{"compound": "trigonal Ge1 Sb3 Te7 Y1", "space_group": "P3m1", "method": "PBEsol", "computed energy band gap [eV]": 0.39}
{"compound": "hexagonal Ag1 Cl1", "space_group": "P6₃mc", "measured": "Ag1 Cl1 (rock-salt, Fm-3m): band gap 3.2 eV (300 K, indirect)", "method": "revPBE", "computed energy band gap [eV]": 1.31}
{"compound": "orthorhombic O6 Pb2 Sn1 Ti1", "space_group": "Pmm2", "method": "revPBE", "computed energy band gap [eV]": 1.93}
{"compound": "tetragonal O6 Ru1 Sr2 Ta1", "space_group": "P4/mmm", "system": "+2.25% [110] uniaxial strain", "method": "PBEsol", "computed energy band gap [eV]": 0.00}
{"compound": "ferroelectric LiTaO3", "space_group": "R3c", "system": "-1% uniaxial strain along [11-20]", "measured": "unstrained LiTaO3 (R3c): band gap 4.8 eV", "method": "LDA", "computed energy band gap [eV]": 3.69}
{"compound": "TiSi2O6", "space_group": "C222", "method": "PBE0", "computed energy band gap [eV]": 6.91}
{"compound": "tetragonal In2 N4 Sc1 Y1", "space_group": "P4/mmm", "method": "PBEsol", "remark": "doubtful: the gap is so narrow that the bands may be crossed or inverted", "computed energy band gap [eV]": 0.03}
{"compound": "4H-SiC", "space_group": "P63mc", "system": "+0.75% biaxial strain in the (0001) plane", "measured": "unstrained SiC (4H, P63mc): band gap 3.23 eV (approximate)", "method": "HSE06@PBE", "computed energy band gap [eV]": 3.20}
{"compound": "tetragonal Ge1 O8 Si1 Zr2", "space_group": "I-4", "system": "-2.4% [001] uniaxial strain", "method": "PBE", "computed energy band gap [eV]": 4.15}
{"compound": "Na2In2GeS6", "space_group": "Cc", "system": "+1.5% uniaxial strain along [100]", "measured": "unstrained Na2In2GeS6 (Cc): band gap 3.17 eV (powder, 298 K, UV-vis diffuse reflectance)", "method": "HSE06@PBE", "computed energy band gap [eV]": 3.21}
{"compound": "MnFeAs", "space_group": "P4/nmm", "method": "LAK", "computed energy band gap [eV]": 0.00}
{"compound": "monoclinic Al1 Ga5 N6", "space_group": "Cm", "method": "HSE06@PBE", "computed energy band gap [eV]": 3.29}
{"compound": "tetragonal ordered Hf₀.₅Ti₀.₅O₂", "space_group": "I-4m2", "system": "biaxially strained by +1.6% in the (001) plane", "measured": "Hf0.5Ti0.5O2 (orthorhombic, Pbcn): optical gap 3.42 eV (nanostructure, nanocrystalline sputtered film, allowed indirect transition, optical transmission)", "method": "HSEsol", "computed energy band gap [eV]": 3.60}
{"compound": "rhombohedral Ag1 Au4 Ga1 La2", "space_group": "R-3m", "method": "LDA (VWN)", "computed energy band gap [eV]": 0.00}
{"compound": "cubic Hg1 In4 Mg1 S8", "space_group": "F-43m", "system": "biaxially strained by +1.5% in the (110) plane", "method": "HSE06", "computed energy band gap [eV]": 1.72}
{"compound": "AgCrO2", "space_group": "C2/m", "system": "-3% biaxial strain in the (100) plane, other dimensions held", "measured": "unstrained AgCrO2 (R-3m): band gap 1.68 eV", "method": "PBEsol", "computed energy band gap [eV]": 0.74}
{"compound": "3R-TaS₂", "system": "relaxed from R3m polymorph 1", "method": "LDA (VWN)", "computed energy band gap [eV]": 0.00}
{"compound": "orthorhombic Hf1 O6 Pb1 Sc2", "space_group": "Pmn2₁", "method": "HSE06", "computed energy band gap [eV]": 4.44}
{"compound": "trigonal B2 Cl8 Mg1", "space_group": "P-3m1", "method": "HSE06", "computed energy band gap [eV]": 4.90}
{"compound": "P2OSe2", "space_group": "P4/nmm", "system": "on the lattice of As2OSe2", "method": "r2SCAN+rVV10", "computed energy band gap [eV]": 0.00}
{"compound": "tetragonal Ba2 O6 Ti1 Zr1", "space_group": "P4/mmm", "system": "biaxially strained by +2% in the (110) plane", "measured": "unstrained Ba2 O6 Ti1 Zr1 (alloy, Pm-3m): band gap 3.3 eV (diffuse reflectance)", "method": "PBEsol", "computed energy band gap [eV]": 1.68}
{"compound": "rhombohedral C2 Mo1 W1 Zr1", "space_group": "R3m", "method": "r2SCAN", "computed energy band gap [eV]": 0.00}
{"compound": "cubic F3 In1", "space_group": "Fm-3m", "system": "in the unit cell of BiF₃", "measured": "unstrained F3 In1 (R-3c): band gap 8.2 eV", "method": "r2SCAN", "remark": "doubtful: the gap is so narrow that the bands may be crossed or inverted", "computed energy band gap [eV]": 0.14}
{"compound": "NbTiMoN3", "space_group": "Amm2", "system": "-0.8% biaxial strain in the (001) plane", "method": "LDA", "computed energy band gap [eV]": 0.00}